Task: estimate the PET-MAD-S 1.6 (machine-learned potential) result for Mg4RhCu in I422.
Answer: cell volume per atom 17.9 Å3/atom

Task: estimate the optB88-vdW result for WSnTe₄ in P1.
Answer: cell volume per atom 30.7 Å3/atom

Task: estimate the r2SCAN+D3(BJ) result for Ta₅NbC₃Se₆ in Cm.
Answer: cell volume per atom 17.3 Å3/atom

Q: What does HSE06 give for ZrAgZn₂ in Cmcm?
A: The cell volume per atom is 17.4 Å3/atom.

Task: estimate the GGA-PBEsol result for Cd₂Mg₃ZnO₆ in Cm.
Answer: cell volume per atom 13.1 Å3/atom

Q: What does GGA-PBEsol give for K₂Sc₂TeSeS₂ in Cm?
A: The cell volume per atom is 25.2 Å3/atom.

When NaCdAs (Pnma) is measured, the volume is 22.71 Å³/atom (diffraction).
Task: estimate the WC result for NaCdAs in Pnma.
Answer: cell volume per atom 22.5 Å3/atom

Q: What does r²SCAN give for NiAu₄Ag in P4/mmm?
A: The cell volume per atom is 16.3 Å3/atom.